HSE06 hybrid DFT predicts that VNa3O4 [I-43m, no. 217] has a calculated minimum direct energy gap of 5.19 eV. HSE06 hybrid DFT gives Tl8K2Se5 [I422, no. 97] a calculated minimum direct energy gap of 0.51 eV. HSE06 hybrid DFT predicts that B2TeSe2 [Cmcm, no. 63] has a calculated minimum direct energy gap of 1.65 eV. HSE06 hybrid DFT predicts that Fr2NaLuCl6 [Fm-3m] has a calculated minimum direct energy gap of 6.73 eV. r2SCAN+rVV10 predicts that Au3Na2CsS3 [Pmma, no. 51] has a calculated minimum direct energy gap of 2.17 eV. HSE06 hybrid DFT gives Sb2SeS2 [Cm, no. 8] a calculated minimum direct energy gap of 1.57 eV. As measured, Sb2SeS2 (alloy, Pnma) has a band gap of 1.42 eV (film, optical transmission). DFT (PBE) gives TiK2S3 [C2/m, no. 12] a calculated minimum direct energy gap of 1.36 eV. r2SCAN+U predicts that LiMnF3 [P6322] has a calculated minimum direct energy gap of 4.89 eV. r2SCAN+rVV10 gives ZnBr2 [P3121] a calculated minimum direct energy gap of 3.73 eV. HSE06 hybrid DFT predicts that InLiSi2Se6 [I-42d, no. 122] has a calculated minimum direct energy gap of 2.61 eV. HSE06 hybrid DFT predicts that SnI2 [C2/m, no. 12] has a calculated minimum direct energy gap of 2.39 eV. In experiments on SnI2 (layered 2H-PbI2 type (1T) monolayer, P-3m1), the band gap is 2.9 eV (monolayer, film, scanning tunnelling spectroscopy). HSE06 hybrid DFT predicts that MgLu2S4 [Fd-3m, no. 227] has a calculated minimum direct energy gap of 2.86 eV. HSE06 hybrid DFT gives SnI4 [P-43m] a calculated minimum direct energy gap of 1.69 eV. Measurements on SnI4 (Pa-3) find an optical gap of 2.6 eV (film, UV-vis absorption). rev-vdW-DF2 predicts that TlCl2 [I41/a] has a calculated minimum direct energy gap of 1.99 eV. HSE06 hybrid DFT gives TiRbF4 [P4/mmm, no. 123] a calculated minimum direct energy gap of 3.34 eV and a ρ of 3.34 g/cm³. HSE06 hybrid DFT gives Al(OH)F2 [P1] a calculated minimum direct energy gap of 8.13 eV.